We ran TASK on Zn2Ga2O5 (space group R3m) and found that its calculated Eg is 2.65 eV.

When Ca2Si (space group Fm-3m) is calculated with HISS, the calculated Eg is 1.19 eV. When Ca2Si (Pnma) is measured, the band gap is 0.9 eV (298 K).

When Cu3Mg3S4Te2 (space group P3m1) (under an applied pressure of 1 GPa) is calculated with MS-PBEl, the calculated Eg is 0.00 eV.

When Cu2SnGeAs4 (space group I-4) is calculated with hybrid DFT (HSE06), the calculated Eg is 0.00 eV.

We ran hybrid DFT (HSE06) on Cu2Pd (space group Fd-3m) and found that its calculated Eg is 0.00 eV.

When Zn3CaSeTe3 (space group R3m) (under an applied pressure of 6 GPa) is calculated with hybrid DFT (HSE06), the calculated Eg is 2.60 eV.

When BiCa2Au2Sb (space group P-4m2) is calculated with HSEsol, the calculated Eg is 0.00 eV.

We ran HISS+SOC on ordered Cd0.5Zn0.5S0.5Se0.5 (space group P-6m2) and found that its calculated Eg is 1.39 eV. When Cd0.5Zn0.5S0.5Se0.5 (wurtzite, P63mc) is measured, the band gap is 2.43 eV (film, 300 K, optical transmission).